Computed values

At the r2SCAN level, BaCa$_{2}$Mg in P4mm, No. 99 shows a B$_{0}$ of 16 GPa.

According to r2SCAN+U, Sr$_{3}$CrTa$_{2}$O$_{9}$ in P$\bar{3}$m1, No. 164 has a bare plasma frequency ω$_{pl}$ of 2.70 eV, an rms Fermi velocity ⟨v_F²⟩^(1/2) of 5.40 ×10⁵ m/s, a ρλ of 37.2 ×10⁻¹⁶ Ω m², a minimum plasma frequency of 2.54 eV, a maximum plasma frequency of 2.78 eV and a figure of merit ρλ along the optimal transport axis of 35.9 ×10⁻¹⁶ Ω m².

According to r2SCAN+rVV10, KCdInCl$_{4}$ in P2$_{1}$/m, No. 11 has a 3p-projected electron count per K site in the occupied bands of 6.0, an occupied K 3p band centre relative to the VBM of -12.41 eV, a 4d-projected electron count per Cd site in the occupied bands of 10, an occupied Cd 4d band centre relative to the VBM of -7.62 eV, a 5s-projected electron count per In site in the occupied bands of 1.9 and an occupied In 5s band centre relative to the VBM of -1.75 eV.

At the r2SCAN level, FeIr$_{2}$ in Cmcm, No. 63 shows a calculated energy gap of 0.00 eV.

At the r2SCAN+rVV10 level, Y$_{8}$GaTe$_{4}$Se$_{3}$ in R$\bar{3}$m, No. 166 shows a 4d-projected electron count per Y site in the occupied bands of 2.1, an occupied Y 4d band centre relative to E$_{F}$ of -3.25 eV, a 4s-projected electron count per Ga site in the occupied bands of 1.2, an occupied Ga 4s band centre relative to E$_{F}$ of -6.38 eV, a 4p-projected electron count per Ga site in the occupied bands of 2.6 and an occupied Ga 4p band centre relative to E$_{F}$ of -1.48 eV.

At the r2SCAN+rVV10 level, Ta$_{2}$MoSeS$_{5}$ in Cm, No. 8 shows a shear modulus G of 33.9 GPa, a tensile modulus of 83.8 GPa, a Poisson's ratio of 0.24, a mass density of 6.61 g/cm3, a hydrostatic bulk modulus of 38.5 GPa and an A^U of 5.6.

At the r2SCAN level, Ca$_{3}$Al$_{2}$Ge$_{4}$ in C2/m, No. 12 shows a 11 component of the elastic stiffness tensor in Voigt notation of 77.2 GPa, a 12 component of the elastic stiffness tensor in Voigt notation of 48.9 GPa, a 13 component of the elastic stiffness tensor in Voigt notation of 27.7 GPa, a 22 component of the elastic stiffness tensor in Voigt notation of 136 GPa, a 23 component of the elastic stiffness tensor in Voigt notation of 13.7 GPa and a 33 component of the elastic stiffness tensor in Voigt notation of 127 GPa.

At the r2SCAN level, CaPd2Sn in P63/mmc shows an interband contribution to ε$_{2}$ at 3 eV of 6.0 and an interband contribution to ε$_{2}$ at 5 eV of 6.8.

According to r2SCAN, the 197Au Mössbauer spectrum of YScPdAu in F-43m has an Au Mössbauer ΔE$_{Q}$ of 0.00 mm/s.

According to r2SCAN, ordered SrZn$_{2}$Sn$_{0.5}$Ge$_{1.5}$ in P$\bar{4}$m2, No. 115 has an abs. cross section per particle volume (small sphere in water, 400–700 nm) of 10 μm²/μm³ and an abs. cross section per particle volume (small sphere in water, 700–1350 nm) of 6.8 μm²/μm³.

At the r2SCAN+rVV10 level, CsHgNpS$_{3}$ in Cmcm, No. 63 shows a net magnetization of 0.67 μ_B/atom.

At the r2SCAN level, Ti$_{4}$Mn$_{3}$Ir in Pmmm, No. 47 shows a DOS at the Fermi level (SOC included) of 0.59 per eV per atom and a SOC-corrected cohesive energy of 4.73 eV atom⁻¹.

At the r2SCAN+U+rVV10 level, TlMnFeCl$_{6}$ in P312, No. 149 shows an electron DOS mass m$_{de}$ of 21 m₀, an effective density of states for electrons at room temperature of 2.4e+21 cm^-3, a gap to the next-higher conduction band in the same spin channel of 0.01 eV, a hole effective mass m$_{h}$* of 1.5 m₀, a valence-band density-of-states effective mass of 2.0 m₀ and a N$_{v}$ at room temperature of 7.3e+19 cm^-3.

According to r2SCAN, Ba$_{2}$UVS$_{6}$ in Fm$\bar{3}$m, No. 225 has a net magnetization of 0.30 μ_B/atom.

According to r2SCAN+rVV10, C$_{7}$H$_{7}$N$_{3}$O in P2$_{1}$/c, No. 14 has an atomic volume of 8.9 A^3/atom.

In experiments on Pb2VO(PO4)2 (P21/c), the Néel temperature is 3.5 K (by neutron diffraction, on a single crystal). According to r2SCAN+U, Pb2VO(PO4)2 in P21/c has an AFM–PM transition temperature T$_{N}$ of 2.2 K, a MFA critical temperature T$_{c}$ of 5.1 K, a Curie–Weiss temperature of 1.9 K, a total magnon bandwidth W$_{mag}$ of 4.5 meV and a max. magnon speed of 1.2 km s⁻¹.